Simulation summary

Experiment gives CuBr (F-43m) a volume of 23.03 Å³/atom (diffraction).
Q: What does r2SCAN give for zinc-blende copper(I) bromide?
A: The mean atomic volume is 22.6 Å^3/atom.

Q: What does PBEsol give for orthorhombic BiYO₂Br₂ (Pmma, No. 51)?
A: The mean atomic volume is 20.7 Å^3/atom.

Task: estimate the PBE result for tetragonal PtCs (P4/mmm, No. 123) (NM calculation).
Answer: mean atomic volume 39.0 Å^3/atom

Q: What does r2SCAN give for tetragonal sodium orthothiosilicate (P-42₁c, No. 114)?
A: The mean atomic volume is 22.0 Å^3/atom.